Relaxed structures from a DFT study of W on C's site in Si2CN4 (Aea2)

They can include metastable forms and reference structures, such as a clean host or a free molecule. Learned potentials proposed many of the starting structures, and made any amorphous part.

A periodic cell (C23N96Si48W, charge +1, atomic moments summing to 0.8 μB), relaxed in r2SCAN:
168
Lattice="0 -13.9259 0 0 0 -14.5487 10.9346 -6.963 -7.2743" pbc="T T T"
N 10.212 -16.765 -21.038
Si 7.703 -18.022 -19.384
Si 8.729 -9.697 -19.416
Si 10.366 -16.552 -19.32
C 10.899 -13.77 -19.094
N 8.303 -8.098 -19.115
C 8.222 -6.896 -19.144
N 8.13 -5.697 -19.1
N 10.686 -14.948 -18.918
N 7.534 -10.721 -18.677
N 10.248 -10.023 -18.662
N 6.169 -17.731 -18.647
N 8.866 -17.007 -18.611
Si 7.689 -11.094 -17
Si 4.925 -9.838 -16.992
Si 10.4 -9.719 -16.972
Si 6.037 -4.207 -16.981
Si 8.71 -16.717 -16.919
C 10.922 -20.836 -16.755
N 8.078 -12.717 -16.75
C 5.449 -7.02 -16.758
C 8.186 -13.917 -16.699
N 5.199 -8.199 -16.727
N 5.686 -5.839 -16.732
N 8.286 -15.115 -16.582
N 10.759 -8.102 -16.647
N 7.527 -17.75 -16.204
N 10.236 -17.079 -16.193
N 6.163 -10.761 -16.24
N 3.421 -10.265 -16.201
N 8.886 -10.119 -16.238
N 4.804 -3.25 -16.228
Si 4.981 -16.751 -14.562
Si 5.991 -11.105 -14.561
Si 8.735 -9.803 -14.554
Si 3.306 -9.696 -14.561
Si 7.681 -18.104 -14.525
Si 10.409 -16.756 -14.514
N 3.018 -8.034 -14.493
Si 2.213 -4.033 -14.546
N 5.407 -15.125 -14.394
C 5.484 -13.922 -14.369
Si 0.487 -10.822 -14.398
C 2.785 -6.852 -14.417
N 5.544 -12.718 -14.304
C 8.203 -6.993 -14.275
N 2.556 -5.672 -14.307
N 10.81 -15.146 -14.206
N 8.354 -8.188 -14.243
N 8.052 -5.797 -14.238
N 0.049 -12.43 -13.948
N 6.163 -17.729 -13.787
N 8.892 -17.125 -13.776
N 7.513 -10.789 -13.823
N 2.031 -10.511 -13.753
N 10.259 -10.172 -13.827
N 4.793 -10.108 -13.802
N 0.708 -3.623 -13.814
N 3.449 -3.082 -13.81
Si 10.417 -9.854 -12.154
Si 8.735 -16.769 -12.105
Si 7.651 -11.144 -12.147
Si 2.182 -10.981 -12.104
Si 4.951 -9.759 -12.116
Si 5.997 -4.137 -12.108
Si 0.538 -3.999 -12.145
Si 3.304 -2.712 -12.127
N 2.979 -14.996 -11.89
C 8.191 -13.959 -11.87
C 2.747 -13.812 -11.936
N 7.999 -12.77 -11.865
N 2.523 -12.627 -11.941
N 5.349 -8.143 -11.858
C 10.921 -7.031 -11.867
C 5.472 -6.944 -11.867
N 0.175 -5.632 -11.941
N 8.387 -15.147 -11.81
N 10.829 -8.232 -11.846
N 5.594 -5.746 -11.811
N 7.52 -17.736 -11.358
N 6.149 -10.757 -11.378
N 0.671 -10.594 -11.365
N 8.893 -10.194 -11.424
N 3.436 -10.081 -11.351
N 2.056 -3.656 -11.399
N 4.804 -3.127 -11.376
N 10.251 -17.145 -11.347
Si 8.719 -9.821 -9.762
Si 7.676 -18.085 -9.682
Si 4.959 -16.738 -9.688
Si 10.369 -16.744 -9.686
Si 5.976 -11.102 -9.694
Si 0.52 -11.046 -9.71
Si 3.261 -9.736 -9.673
Si 2.207 -4.093 -9.74
N 8.374 -8.171 -9.569
N 0.154 -12.681 -9.527
C 8.219 -6.978 -9.518
C 2.729 -6.923 -9.49
N 2.557 -5.732 -9.542
N 10.826 -15.154 -9.392
N 5.357 -15.125 -9.389
C 5.482 -13.927 -9.434
N 5.612 -12.727 -9.414
N 2.901 -8.113 -9.383
N 8.117 -5.776 -9.405
N 7.492 -10.721 -8.965
N 10.202 -10.26 -9.004
N 0.692 -3.747 -8.983
N 3.435 -3.164 -8.961
N 6.159 -17.744 -8.945
N 8.868 -17.078 -8.925
N 2.035 -10.718 -8.943
N 4.77 -10.128 -8.932
N 10.87 -8.072 -7.602
Si 10.414 -9.714 -7.378
Si 8.667 -16.614 -7.27
Si 2.187 -11.14 -7.282
Si 7.699 -11.021 -7.285
Si 4.916 -9.789 -7.252
Si 0.54 -4.165 -7.321
Si 6.031 -4.168 -7.264
Si 3.277 -2.844 -7.282
N 8.129 -15.024 -7.112
C 8.152 -13.819 -7.072
N 0.161 -5.794 -7.09
N 2.903 -15.154 -6.969
C 2.72 -13.964 -7.041
N 2.532 -12.774 -7.045
N 8.169 -12.617 -6.978
N 5.237 -8.16 -6.951
C 0.017 -6.989 -7.043
C 5.481 -6.979 -6.991
N 5.728 -5.799 -6.966
N 8.903 -9.993 -6.566
N 2.057 -3.828 -6.556
N 7.534 -17.664 -6.511
N 0.679 -10.799 -6.497
N 6.172 -10.733 -6.531
N 3.409 -10.203 -6.502
N 4.791 -3.217 -6.537
Si 4.957 -16.781 -4.869
Si 6.026 -11.127 -4.866
Si 2.215 -4.23 -4.894
Si 0.509 -11.178 -4.83
Si 3.241 -9.864 -4.828
N 5.297 -15.148 -4.593
C 5.495 -13.958 -4.636
N 5.681 -12.766 -4.609
C 2.704 -7.06 -4.613
N 2.603 -5.858 -4.649
N 0.091 -12.79 -4.505
N 2.798 -8.262 -4.513
N 2.044 -10.885 -4.051
N 4.767 -10.211 -4.106
N 0.702 -3.864 -4.132
N 3.436 -3.253 -4.133
Si 3.334 -2.903 -2.474
Si 2.143 -11.145 -2.365
Si 0.552 -4.177 -2.45
N 3.142 -15.082 -2.337
C 2.692 -14.004 -2.183
C 0.114 -7.005 -2.165
N 0.369 -5.829 -2.146
N 2.098 -12.915 -1.943
N 2.032 -3.667 -1.683
N 0.616 -10.806 -1.607
W 0.312 -13.401 -0.851

A periodic cell (C11N48Si24W, charge +2), relaxed in r2SCAN with forces of up to 0.34 eV/Å left:
84
Lattice="10.9346 0 0 5.4673 -6.963 -7.2743 5.4673 6.963 -7.2743" pbc="T T T"
C 16.315 0.098 -14.241
N 19.364 -1.12 -12.024
C 19.208 0.072 -11.945
N 13.759 -1.179 -11.786
C 13.635 0.021 -11.763
N 19.06 1.267 -11.826
N 13.512 1.224 -11.67
Si 13.086 -4.092 -9.658
Si 7.719 -4.001 -9.735
Si 15.862 -2.845 -9.702
Si 10.414 -2.677 -9.687
Si 16.961 2.726 -9.696
Si 11.392 2.987 -9.65
Si 8.599 4.217 -9.639
Si 14.263 4.198 -9.629
N 10.734 -1.024 -9.477
N 16.128 -1.219 -9.408
C 16.373 -0.046 -9.427
C 10.881 0.175 -9.414
N 16.602 1.135 -9.377
N 11.021 1.373 -9.294
N 17.151 -3.726 -8.964
N 11.614 -3.659 -8.907
N 14.387 -3.285 -8.916
N 8.909 -3.093 -8.916
N 7.504 3.13 -8.896
N 12.925 3.414 -8.907
N 15.77 3.728 -8.913
N 10.17 4.036 -8.933
N 16.637 -5.982 -7.771
Si 5.998 -4.259 -7.335
Si 14.208 -2.852 -7.259
Si 13.074 2.821 -7.28
Si 11.422 -4.049 -7.235
Si 8.666 -2.837 -7.22
N 13.391 1.161 -7.207
Si 7.723 2.704 -7.224
Si 15.914 3.827 -7.177
Si 10.338 4.256 -7.217
N 13.955 -1.188 -7.056
C 13.672 -0.015 -7.147
N 11.017 -5.675 -7.034
C 8.216 -0.068 -6.991
N 8.307 1.134 -7.044
N 8.136 -1.27 -6.875
N 10.67 5.87 -6.854
N 5.514 5.447 -6.849
N 7.498 -3.938 -6.503
N 12.94 -3.728 -6.489
N 15.685 -3.377 -6.495
N 10.208 -3.083 -6.468
N 6.163 2.84 -6.463
N 11.578 3.243 -6.532
N 14.367 3.657 -6.499
N 8.826 3.818 -6.493
Si 4.905 -2.826 -4.854
Si 11.461 2.883 -4.857
Si 14.233 4.197 -4.871
Si 7.644 -4.14 -4.773
Si 13.122 -4.098 -4.82
Si 10.394 -2.761 -4.793
N 5.295 -1.187 -4.785
Si 8.682 4.165 -4.814
Si 5.976 2.728 -4.745
C 5.438 -0.016 -4.557
C 11.004 0.03 -4.56
N 11.189 1.215 -4.618
N 10.846 -1.165 -4.369
N 5.576 1.155 -4.271
N 11.59 -3.797 -4.074
N 6.121 -3.735 -4.058
N 3.356 -3.041 -4.054
N 7.504 3.141 -4.057
N 12.973 3.29 -4.114
N 4.791 3.821 -4.077
N 10.215 3.786 -4.097
N 8.847 -3.06 -4.044
N 2.72 1.263 -2.321
C 2.521 0.103 -2.185
N 7.889 1.142 -2.105
N 2.197 -1.111 -1.958
C 8.449 0.109 -2.023
N 9.11 -0.971 -1.883
W 11.089 -0.67 -1.102

A periodic cell (C11N48Si24W, charge +2), relaxed in r2SCAN with forces of up to 0.27 eV/Å left:
84
Lattice="10.9346 0 0 5.4673 -6.963 -7.2743 5.4673 6.963 -7.2743" pbc="T T T"
C 16.263 0.112 -14.346
W 11.105 -0.552 -12.848
N 19.982 -0.98 -12.303
N 13.183 -1.101 -12.166
C 19.328 0.09 -12.143
N 18.805 1.139 -11.984
C 13.531 0.089 -11.93
N 13.705 1.247 -11.703
N 15.612 -2.989 -11.391
N 10.827 -1.093 -10.08
Si 10.396 -2.774 -9.802
Si 16.925 2.756 -9.77
Si 7.666 -4.093 -9.737
Si 13.107 -4.14 -9.695
Si 15.864 -2.851 -9.656
C 10.915 0.068 -9.667
Si 11.415 2.878 -9.689
Si 8.669 4.171 -9.738
Si 14.184 4.169 -9.668
N 16.682 1.092 -9.622
C 16.513 -0.091 -9.477
N 11.01 1.227 -9.381
N 16.37 -1.28 -9.295
N 11.604 -3.655 -8.973
N 14.332 -3.174 -8.963
N 8.88 -3.077 -8.994
N 7.478 3.171 -8.98
N 12.928 3.199 -8.962
N 15.661 3.598 -8.98
N 10.196 3.864 -8.974
N 17.054 -3.956 -8.928
Si 11.402 -4.043 -7.306
Si 8.688 -2.794 -7.294
Si 14.207 -2.831 -7.288
Si 7.705 2.727 -7.327
Si 13.026 2.776 -7.298
Si 15.877 3.789 -7.312
Si 10.322 4.248 -7.298
Si 6.007 -4.324 -7.201
N 10.965 -5.659 -7.085
C 8.251 -0.022 -7.086
N 8.354 1.18 -7.147
N 8.165 -1.222 -6.977
N 13.951 -1.188 -6.987
C 13.604 -0.032 -7.041
N 13.248 1.123 -7.047
N 10.607 5.883 -6.981
N 5.517 5.372 -6.937
N 12.935 -3.752 -6.564
N 6.141 2.804 -6.565
N 14.335 3.638 -6.565
N 8.801 3.836 -6.556
N 7.551 -3.879 -6.529
N 15.687 -3.334 -6.541
N 10.224 -3.038 -6.543
N 11.557 3.296 -6.547
N 5.756 -5.915 -6.351
Si 13.059 -4.092 -4.903
Si 4.916 -2.925 -4.881
Si 10.385 -2.664 -4.862
Si 5.994 2.629 -4.852
Si 11.387 2.994 -4.867
Si 14.234 4.142 -4.946
Si 8.597 4.178 -4.894
Si 7.713 -4.073 -4.823
N 5.289 -1.302 -4.66
N 10.775 -1.036 -4.607
C 5.478 -0.123 -4.552
C 10.929 0.164 -4.595
N 11.092 1.362 -4.524
N 5.667 1.059 -4.376
N 4.779 3.707 -4.192
N 6.159 -3.85 -4.103
N 11.576 -3.719 -4.142
N 3.406 -3.273 -4.116
N 8.865 -3.036 -4.102
N 7.472 3.155 -4.111
N 12.895 3.47 -4.097
C 2.747 0.051 -2.38
N 2.712 1.261 -2.415
N 2.797 -1.155 -2.317
C 8.211 0.013 -2.097
N 7.942 1.19 -2.112
N 8.484 -1.163 -2.009

A periodic cell (C11N48Si24W), relaxed in r2SCAN with forces of up to 0.29 eV/Å left:
84
Lattice="10.9346 0 0 5.4673 -6.963 -7.2743 5.4673 6.963 -7.2743" pbc="T T T"
C 16.457 -0.019 -14.336
W 11.284 0.191 -13.05
C 13.293 -0.143 -12.347
N 14.105 -1.026 -11.979
N 12.935 1.081 -11.975
C 19.137 -0.06 -11.854
N 19.275 -1.258 -11.797
N 19.031 1.148 -11.839
Si 7.722 -4.115 -9.709
Si 13.204 -4.124 -9.742
Si 10.468 -2.837 -9.741
Si 15.909 -2.758 -9.727
Si 11.466 2.855 -9.715
Si 16.943 2.87 -9.681
Si 14.21 4.129 -9.703
Si 8.745 4.173 -9.716
N 10.895 -1.187 -9.642
C 10.958 0.018 -9.565
C 16.364 0.068 -9.452
N 11.015 1.224 -9.505
N 16.208 -1.125 -9.432
N 16.512 1.264 -9.399
N 11.687 -3.784 -8.966
N 17.169 -3.657 -8.978
N 14.414 -3.181 -8.963
N 8.959 -3.144 -8.969
N 12.991 3.149 -8.956
N 7.539 3.2 -8.964
N 10.264 3.823 -8.966
N 15.743 3.881 -8.927
Si 11.507 -4.17 -7.296
Si 6.085 -4.041 -7.322
Si 14.221 -2.864 -7.288
Si 8.815 -2.783 -7.29
Si 7.724 2.832 -7.295
Si 13.129 2.755 -7.286
Si 10.445 4.143 -7.286
N 5.832 -5.717 -7.167
Si 15.881 4.116 -7.209
C 13.632 -0.072 -7.056
C 8.33 0.039 -7.076
N 13.486 1.123 -7.068
N 8.21 1.236 -7.057
N 11.049 -5.777 -7.046
N 13.762 -1.269 -6.984
N 8.467 -1.157 -7.04
N 10.934 5.74 -7.021
N 6.19 3.086 -6.559
N 8.915 3.839 -6.561
N 13.033 -3.878 -6.538
N 7.578 -3.701 -6.525
N 10.318 -3.167 -6.538
N 15.748 -3.17 -6.54
N 11.615 3.11 -6.538
N 14.346 3.697 -6.529
N 5.236 5.638 -6.522
Si 7.639 -4.164 -4.864
Si 4.927 -2.769 -4.869
Si 6.081 2.816 -4.866
Si 14.216 4.08 -4.865
Si 8.796 4.251 -4.895
Si 13.166 -4.181 -4.846
Si 10.423 -2.859 -4.849
Si 11.471 2.787 -4.849
N 5.172 -1.122 -4.656
C 5.532 0.027 -4.616
C 10.894 -0.027 -4.579
N 11.089 1.164 -4.553
N 10.683 -1.216 -4.545
N 5.894 1.172 -4.521
N 11.659 -3.795 -4.099
N 6.161 -3.686 -4.101
N 8.934 -3.329 -4.085
N 3.435 -3.186 -4.114
N 13.003 3.12 -4.118
N 7.558 3.312 -4.117
N 4.798 3.703 -4.119
N 10.292 3.821 -4.123
N 8.272 -1.212 -2.307
C 8.203 -0.005 -2.309
N 8.114 1.199 -2.277
N 2.896 -1.163 -2.209
C 2.755 0.034 -2.188
N 2.619 1.231 -2.111

A periodic cell (C23N96Si48W), relaxed in r2SCAN:
168
Lattice="0 -13.9259 0 0 0 -14.5487 10.9346 -6.963 -7.2743" pbc="T T T"
N 10.245 -17.095 -21.087
N 10.676 -8.265 -21.057
Si 7.679 -18.122 -19.414
Si 10.366 -16.704 -19.412
Si 8.725 -9.845 -19.391
N 10.654 -15.066 -19.166
N 8.132 -5.818 -19.166
N 8.298 -8.227 -19.055
C 8.194 -7.028 -19.143
N 8.871 -17.126 -18.661
N 7.51 -10.81 -18.644
N 10.243 -10.208 -18.649
Si 8.712 -16.752 -16.986
Si 7.69 -11.128 -16.964
Si 4.972 -9.795 -16.983
Si 10.421 -9.797 -16.992
Si 5.999 -4.168 -16.979
C 10.915 -20.868 -16.795
N 10.808 -8.144 -16.844
N 8.306 -15.136 -16.736
C 8.198 -13.937 -16.73
N 8.091 -12.738 -16.661
N 5.381 -8.179 -16.726
C 5.496 -6.981 -16.733
N 5.617 -5.782 -16.679
N 7.517 -17.738 -16.236
N 10.233 -17.07 -16.228
N 6.176 -10.772 -16.219
N 3.458 -10.12 -16.229
N 8.909 -10.137 -16.23
N 4.802 -3.167 -16.246
Si 7.676 -18.079 -14.557
Si 4.967 -16.744 -14.569
Si 10.389 -16.717 -14.552
Si 0.587 -10.99 -14.6
Si 8.752 -9.781 -14.553
Si 3.319 -9.742 -14.555
Si 2.238 -4.119 -14.569
N 0.353 -12.673 -14.456
Si 6.028 -11.118 -14.539
C 2.83 -6.922 -14.357
N 2.697 -5.727 -14.357
N 5.407 -15.132 -14.323
N 10.757 -15.093 -14.276
C 5.519 -13.933 -14.312
N 8.37 -8.159 -14.293
N 2.976 -8.116 -14.301
C 8.222 -6.963 -14.316
N 8.079 -5.768 -14.281
N 5.636 -12.733 -14.243
N 6.157 -17.741 -13.812
N 8.876 -17.087 -13.814
N 7.546 -10.753 -13.796
N 2.075 -10.653 -13.795
N 4.818 -10.135 -13.802
N 10.27 -10.116 -13.798
N 0.71 -3.859 -13.818
N 3.446 -3.142 -13.826
W 0.352 -13.719 -13.058
C 2.346 -14.075 -12.351
Si 3.314 -2.731 -12.159
Si 8.714 -16.729 -12.139
Si 2.145 -11.134 -12.141
Si 7.703 -11.095 -12.114
Si 4.932 -9.816 -12.119
Si 10.412 -9.736 -12.121
Si 6.002 -4.169 -12.133
Si 0.588 -4.139 -12.127
N 3.13 -14.972 -11.959
N 1.994 -12.851 -11.973
C 10.923 -20.834 -11.885
N 8.289 -15.119 -11.869
C 8.188 -13.917 -11.887
N 10.751 -8.101 -11.879
C 5.421 -6.988 -11.871
C 0.032 -6.939 -11.875
N 5.643 -5.802 -11.865
N 8.083 -12.717 -11.844
N 5.188 -8.172 -11.817
N 0.349 -5.78 -11.795
N 7.526 -17.733 -11.394
N 10.245 -17.04 -11.397
N 0.661 -10.673 -11.371
N 6.183 -10.737 -11.376
N 3.439 -10.295 -11.368
N 8.912 -10.121 -11.354
N 2.069 -3.662 -11.377
N 4.802 -3.178 -11.386
Si 7.689 -18.075 -9.716
Si 4.965 -16.743 -9.71
Si 10.391 -16.653 -9.727
Si 0.508 -11.071 -9.701
Si 6.008 -11.113 -9.707
Si 3.263 -9.811 -9.718
Si 8.736 -9.759 -9.671
Si 2.237 -4.117 -9.721
N 2.869 -8.167 -9.557
C 2.741 -6.964 -9.56
N 10.664 -15.007 -9.478
C 5.481 -13.932 -9.475
C 10.876 -13.82 -9.471
N 0.081 -12.702 -9.474
N 5.608 -12.733 -9.464
C 8.185 -6.959 -9.451
N 2.611 -5.763 -9.52
N 5.362 -15.129 -9.416
N 8.273 -8.16 -9.425
N 8.078 -5.76 -9.422
N 6.172 -17.727 -8.965
N 8.897 -17.09 -8.972
N 7.526 -10.77 -8.95
N 2.029 -10.747 -8.952
N 4.781 -10.145 -8.96
N 0.722 -3.763 -8.951
N 10.267 -10.035 -8.905
N 3.453 -3.173 -8.947
Si 8.722 -16.771 -7.293
Si 7.653 -11.153 -7.279
Si 2.19 -11.098 -7.274
Si 4.939 -9.798 -7.282
Si 6.008 -4.17 -7.294
Si 0.556 -4.121 -7.274
Si 3.295 -2.812 -7.274
Si 10.402 -9.792 -7.191
C 5.471 -6.984 -7.05
N 8.3 -15.169 -6.997
N 2.936 -15.107 -7.006
C 8.152 -13.975 -7.042
C 2.745 -13.917 -7.038
N 7.996 -12.782 -7.02
N 2.55 -12.727 -7.012
N 5.332 -8.18 -7.011
C 0.001 -6.938 -7.041
N 5.607 -5.787 -7.025
N 0.178 -5.747 -7.021
N 7.531 -17.771 -6.543
N 6.139 -10.786 -6.53
N 0.677 -10.724 -6.535
N 8.868 -10.219 -6.508
N 3.417 -10.131 -6.538
N 2.066 -3.766 -6.52
N 4.807 -3.189 -6.534
Si 4.969 -16.771 -4.858
Si 0.528 -11.058 -4.853
Si 5.991 -11.144 -4.851
Si 3.286 -9.754 -4.864
Si 2.21 -4.109 -4.837
N 5.4 -15.164 -4.579
C 5.494 -13.962 -4.608
N 5.592 -12.761 -4.574
N 0.155 -12.678 -4.561
N 2.954 -8.119 -4.604
C 2.753 -6.929 -4.611
N 2.552 -5.741 -4.559
N 6.16 -17.784 -4.117
N 2.05 -10.695 -4.122
N 4.792 -10.15 -4.11
N 0.705 -3.714 -4.087
N 3.444 -3.151 -4.109
Si 2.215 -11.042 -2.447
Si 0.538 -4.051 -2.403
Si 3.292 -2.765 -2.437
N 2.953 -15.055 -2.187
C 2.74 -13.867 -2.209
N 2.536 -12.679 -2.182
N 0.137 -5.67 -2.131
N 0.729 -10.579 -1.705
N 2.064 -3.714 -1.682

A periodic cell (C11N48Si24W), relaxed in r2SCAN with forces of up to 0.42 eV/Å left:
84
Lattice="10.9346 0 0 5.4673 -6.963 -7.2743 5.4673 6.963 -7.2743" pbc="T T T"
C 16.382 0.03 -14.274
N 19.259 -1.241 -11.963
C 19.143 -0.043 -11.915
N 13.725 -1.216 -11.811
C 13.648 -0.013 -11.837
N 13.571 1.192 -11.795
N 19.007 1.154 -11.809
Si 7.717 -4.054 -9.69
Si 10.443 -2.759 -9.687
Si 15.861 -2.774 -9.693
Si 16.994 2.814 -9.66
Si 11.478 2.889 -9.676
Si 8.747 4.2 -9.69
Si 14.256 4.206 -9.665
Si 13.128 -4.218 -9.635
N 10.803 -1.116 -9.493
N 16.005 -1.105 -9.469
C 10.95 0.079 -9.454
C 16.325 0.051 -9.415
N 11.092 1.276 -9.355
N 16.617 1.218 -9.295
N 11.641 -3.715 -8.907
N 17.185 -3.565 -8.95
N 14.398 -3.277 -8.922
N 8.935 -3.105 -8.924
N 7.564 3.202 -8.923
N 12.994 3.287 -8.92
N 15.788 3.813 -8.906
N 10.27 3.885 -8.932
N 16.641 -5.803 -7.613
Si 6.038 -4.164 -7.342
Si 14.228 -2.907 -7.252
Si 13.09 2.734 -7.28
Si 7.719 2.816 -7.253
Si 11.459 -4.123 -7.249
Si 8.74 -2.805 -7.237
N 13.324 1.064 -7.211
Si 15.842 3.987 -7.172
Si 10.414 4.183 -7.235
C 13.624 -0.1 -7.115
N 10.991 -5.73 -7.005
N 13.91 -1.265 -6.979
C 8.234 0.002 -7.002
N 8.164 1.205 -7.023
N 8.308 -1.2 -6.919
N 10.831 5.79 -6.927
N 15.954 5.65 -6.737
N 7.541 -3.829 -6.513
N 12.986 -3.836 -6.493
N 15.731 -3.299 -6.499
N 10.269 -3.127 -6.487
N 6.201 3.108 -6.482
N 11.604 3.154 -6.511
N 14.361 3.526 -6.464
N 8.892 3.822 -6.497
Si 7.703 -4.155 -4.825
Si 13.161 -4.185 -4.816
Si 4.958 -2.861 -4.849
Si 10.439 -2.811 -4.811
Si 6.019 2.771 -4.795
Si 11.463 2.838 -4.822
Si 8.712 4.14 -4.811
Si 14.22 4.093 -4.849
N 5.337 -1.232 -4.627
C 5.457 -0.033 -4.621
C 10.972 0.007 -4.56
N 5.558 1.167 -4.568
N 10.885 -1.199 -4.498
N 11.065 1.209 -4.518
N 6.186 -3.791 -4.081
N 11.641 -3.813 -4.067
N 3.44 -3.188 -4.08
N 8.91 -3.146 -4.065
N 7.543 3.105 -4.055
N 12.984 3.179 -4.09
N 4.803 3.778 -4.075
N 10.252 3.823 -4.091
N 2.803 -1.143 -2.18
C 2.757 0.071 -2.211
N 2.67 1.272 -2.188
N 8.834 -1.069 -2.078
N 7.769 1.081 -2.085
C 8.545 0.166 -1.729
W 10.508 -0.372 -0.965

A periodic cell (C11N48Si24W, charge -2), relaxed in r2SCAN:
84
Lattice="10.9346 0 0 5.4673 -6.963 -7.2743 5.4673 6.963 -7.2743" pbc="T T T"
C 16.414 0.008 -14.299
N 20.433 -1.086 -13.196
N 13.805 -1.174 -11.879
C 13.683 0.028 -11.874
N 13.574 1.233 -11.8
N 19.007 1.229 -11.693
C 18.991 0.04 -11.464
N 18.988 -1.149 -11.208
Si 7.747 -4.034 -9.783
Si 13.136 -4.331 -9.71
Si 15.875 -2.866 -9.698
Si 10.467 -2.767 -9.691
Si 16.994 2.738 -9.721
Si 11.48 2.881 -9.724
Si 8.748 4.214 -9.724
Si 14.278 4.177 -9.661
C 16.431 -0.072 -9.471
C 10.983 0.049 -9.45
N 16.842 1.062 -9.507
N 11.07 1.253 -9.488
N 16.011 -1.2 -9.38
N 10.899 -1.151 -9.343
N 17.18 -3.72 -8.985
N 14.394 -3.367 -8.963
N 7.55 3.219 -8.97
N 12.977 3.253 -8.963
N 15.71 3.532 -8.967
N 10.263 3.849 -8.968
N 11.646 -3.8 -8.949
N 8.95 -3.117 -8.941
W 15.46 6.654 -7.43
N 5.744 -5.901 -7.253
Si 6.064 -4.267 -7.33
Si 11.472 -4.145 -7.274
Si 14.239 -2.938 -7.308
Si 8.759 -2.786 -7.273
N 13.355 1.054 -7.263
Si 13.158 2.751 -7.299
Si 7.691 2.885 -7.282
Si 10.444 4.152 -7.279
Si 15.845 4.16 -7.332
C 13.608 -0.122 -7.179
N 13.834 -1.305 -7.063
N 11.002 -5.75 -6.983
N 8.389 -1.15 -6.987
C 8.213 0.044 -7.037
N 8.033 1.238 -7.028
N 10.879 5.766 -6.994
N 15.758 -3.26 -6.557
N 11.633 3.141 -6.556
N 13.009 -3.873 -6.523
N 7.562 -3.783 -6.531
N 10.287 -3.128 -6.518
N 6.21 3.303 -6.523
N 14.404 3.561 -6.504
N 8.925 3.824 -6.527
Si 4.963 -2.789 -4.912
Si 5.98 2.901 -4.864
Si 11.553 2.876 -4.854
Si 14.284 4.478 -4.937
Si 13.167 -4.152 -4.832
Si 7.706 -4.102 -4.848
Si 10.439 -2.772 -4.838
Si 8.737 4.144 -4.835
N 5.333 -1.144 -4.711
C 5.434 0.064 -4.724
N 5.512 1.267 -4.71
N 10.878 -1.159 -4.58
C 11.028 0.041 -4.59
N 11.194 1.233 -4.544
N 13.059 3.285 -4.172
N 11.636 -3.787 -4.11
N 6.18 -3.729 -4.121
N 3.441 -3.116 -4.132
N 8.896 -3.07 -4.103
N 7.529 3.14 -4.104
N 10.274 3.805 -4.119
N 4.82 3.909 -4.088
C 2.794 0.083 -2.257
N 7.826 0.954 -2.335
N 2.695 1.281 -2.291
N 2.904 -1.123 -2.178
N 8.878 -1.153 -1.794
C 8.531 0.131 -1.635

A periodic cell (C11N48Si24W, charge -3, atomic moments summing to 0.7 μB), relaxed in r2SCAN with forces of up to 0.93 eV/Å left:
84
Lattice="10.9346 0 0 5.4673 -6.963 -7.2743 5.4673 6.963 -7.2743" pbc="T T T"
W 12.146 -0.047 -14.378
C 16.396 -0.071 -14.338
C 13.322 -0.016 -12.568
N 13.712 -1.129 -11.953
N 13.554 1.17 -11.999
C 19.084 -0.074 -11.879
N 18.943 1.126 -11.851
N 19.198 -1.278 -11.833
Si 13.116 -4.184 -9.725
Si 10.371 -2.881 -9.72
Si 15.796 -2.784 -9.728
Si 11.41 2.787 -9.735
Si 16.933 2.803 -9.704
Si 14.162 4.074 -9.706
Si 8.686 4.293 -9.703
Si 7.6 -4.297 -9.614
N 10.743 -1.243 -9.499
C 10.913 -0.049 -9.509
C 16.359 0.01 -9.469
N 15.983 -1.13 -9.417
N 11.065 1.146 -9.441
N 16.761 1.146 -9.44
N 11.602 -3.828 -8.955
N 17.057 -3.638 -8.969
N 8.872 -3.249 -8.969
N 14.31 -3.227 -8.952
N 7.466 3.271 -8.951
N 10.201 3.749 -8.968
N 12.911 3.157 -8.946
N 15.642 3.641 -8.944
Si 11.445 -4.211 -7.281
Si 5.928 -4.019 -7.283
Si 8.732 -2.831 -7.306
Si 14.125 -2.832 -7.287
Si 7.652 2.805 -7.309
Si 13.086 2.785 -7.276
Si 15.877 4.013 -7.259
Si 10.357 4.085 -7.291
C 8.362 0.02 -7.176
N 8.186 1.209 -7.191
N 13.514 -1.254 -7.106
N 8.591 -1.158 -7.122
C 13.512 -0.049 -7.102
N 11.089 -5.84 -7.049
N 13.49 1.156 -7.042
N 5.575 5.511 -6.997
N 10.822 5.693 -7.025
N 5.508 -5.567 -6.909
N 12.964 -3.866 -6.525
N 7.436 -3.58 -6.52
N 10.226 -3.257 -6.529
N 15.654 -2.976 -6.545
N 6.102 2.906 -6.537
N 11.572 3.111 -6.513
N 14.318 3.715 -6.513
N 8.848 3.765 -6.544
Si 7.632 -4.224 -4.911
Si 10.354 -2.879 -4.854
Si 8.643 4.269 -4.883
Si 13.129 -4.189 -4.838
Si 4.898 -2.819 -4.847
Si 5.995 2.741 -4.835
Si 11.397 2.788 -4.819
Si 14.149 4.05 -4.829
N 10.742 -1.238 -4.628
C 10.853 -0.037 -4.615
N 10.943 1.167 -4.563
N 5.371 -1.228 -4.521
C 5.479 -0.034 -4.475
N 5.622 1.159 -4.365
N 6.107 -3.815 -4.123
N 11.596 -3.824 -4.112
N 3.383 -3.19 -4.101
N 8.84 -3.199 -4.109
N 12.948 3.038 -4.074
N 7.503 3.154 -4.116
N 4.753 3.725 -4.122
N 10.196 3.821 -4.129
N 3.006 -1.018 -2.372
C 8.202 -0.05 -2.188
N 8.001 1.139 -2.198
N 8.395 -1.24 -2.133
N 2.253 1.137 -1.671
C 2.408 -0.203 -1.529
